Simulation summary

orthorhombic Nb2S3Te (#31)
functional: PBE+D3(BJ)
cell volume per atom: 20.6 Å^3/atom

monoclinic W4SeS7 (#8), -3% (100) biaxial strain
functional: PET-OMat-S+D3(BJ) (machine-learned potential)
cell volume per atom: 17.1 Å^3/atom

cubic InTe (#225)
functional: DFT-r2SCAN
cell volume per atom: 30.2 Å^3/atom
lab value: volume = 29.22 Å³/atom (diffraction)

InAlPAs (R3m)
functional: DFT-PBE
cell volume per atom: 24.9 Å^3/atom

rocksalt PbSe (#225)
functional: DFT-PBE
cell volume per atom: 29.9 Å^3/atom
lab value: volume = 28.71 Å³/atom (diffraction)

trigonal CdZnSSe (#156)
functional: Stillinger-Weber (force field)
cell volume per atom: 23.7 Å^3/atom

Mo
functional: PW91
cell volume per atom: 15.9 Å^3/atom
lab value: volume = 15.59 Å³/atom (diffraction)

hexagonal Cu4MgGa (#187), external pressure of 10 GPa
functional: DFT-PBEsol
cell volume per atom: 12.1 Å^3/atom

PbCdSTe (Pmmn)
functional: PET-OMAD-S (machine-learned potential)
cell volume per atom: 26.1 Å^3/atom

tetragonal ScInN2 (#123), +1% uniaxial strain parallel to [001]
functional: DFT-PBEsol
cell volume per atom: 12.2 Å^3/atom

rhombohedral RuNiSi4 (#166)
functional: DFT-r2SCAN
cell volume per atom: 13.9 Å^3/atom

trigonal TaSi4C5 (#156)
functional: DFT-PBE
cell volume per atom: 11.3 Å^3/atom

trigonal SiGe (#164), -1.5% uniaxial strain parallel to [0001]
functional: DFT (LDA)
cell volume per atom: 20.4 Å^3/atom

monoclinic Cd4SSeTe2 (#6), +2.4% (001) biaxial strain
functional: DFT-PBEsol
cell volume per atom: 30.9 Å^3/atom

monoclinic RbTaO3 (#12), +1.2% uniaxial strain parallel to [010]
functional: PET-OMAD-S (machine-learned potential)
cell volume per atom: 16.6 Å^3/atom
lab value: unstrained RbTaO3 (C2/m): volume = 16.53 Å³/atom (diffraction)

orthorhombic K4ZnP2 (#20), +1.5% (001) biaxial strain
functional: DFT (LDA)
cell volume per atom: 29.5 Å^3/atom
lab value: unstrained K4ZnP2 (R-3m): volume = 34.53 Å³/atom (diffraction)

orthorhombic PbGeS2 (#26), -1% uniaxial strain parallel to [100]
functional: optB88-vdW
cell volume per atom: 24.9 Å^3/atom

orthorhombic MnFeCo2Ni4 (#25), +0.75% (001) biaxial strain
functional: MEAM (force field)
cell volume per atom: 11.3 Å^3/atom

orthorhombic ZrNbC2 (#59)
functional: DFT-PBEsol
cell volume per atom: 11.8 Å^3/atom

monoclinic ScBN2 (#12)
functional: rev-vdW-DF2
cell volume per atom: 9.2 Å^3/atom

orthorhombic TaVO4 (#65)
functional: PET-OMat-S (machine-learned potential)
cell volume per atom: 11.5 Å^3/atom

cubic perovskite CsHgF3, +1.2% (001) biaxial strain
functional: DFT-PBE
cell volume per atom: 20.9 Å^3/atom
lab value: unstrained CsHgF3 (Pm-3m): volume = 19.09 Å³/atom (diffraction)

VIr2NbO8 (Imm2)
functional: MACE-MPA-0 (machine-learned potential)
remark: doubtful: it relaxed to a cell whose proportions differ from the given one's by over 8%
cell volume per atom: 11.3 Å^3/atom

trigonal As2GaN3 (#156)
functional: DFT-PBEsol
cell volume per atom: 15.6 Å^3/atom

tetragonal La3Si2N3O4 (#119)
functional: PET-OMAD-S (machine-learned potential)
cell volume per atom: 11.9 Å^3/atom

WS2 (P63/mmc)
functional: MACE-MPA-0+D3(BJ) (machine-learned potential)
cell volume per atom: 17.9 Å^3/atom
lab value: volume = 17.68 Å³/atom (diffraction)

rocksalt LaS
functional: DFT-PBE
cell volume per atom: 25.4 Å^3/atom
lab value: volume = 24.24 Å³/atom (diffraction)

orthorhombic Sn7C (#38)
functional: PBE+SOC
cell volume per atom: 31.6 Å^3/atom

monoclinic KLaSiS4 (#11), -1.5% uniaxial strain parallel to [100]
functional: DFT-PBEsol
cell volume per atom: 24.9 Å^3/atom

MgCdZnO3 (P21), +3% biaxial strain in the (001) plane
functional: DFT-PBEsol
remark: doubtful: it relaxed to a cell whose proportions differ from the given one's by over 8%
cell volume per atom: 13.0 Å^3/atom

tetragonal KCrF3 (#140)
functional: DFT-PBEsol
cell volume per atom: 14.0 Å^3/atom
lab value: volume = 14.69 Å³/atom (diffraction)

tetragonal Cs2Cu2TiSe4 (#132), external pressure of 1.5 GPa
functional: CHGNet 0.3.0 (machine-learned potential)
cell volume per atom: 26.7 Å^3/atom
lab value: Cs2Cu2TiSe4 (P42/mcm) at ambient pressure: volume = 27.08 Å³/atom (153 K, diffraction)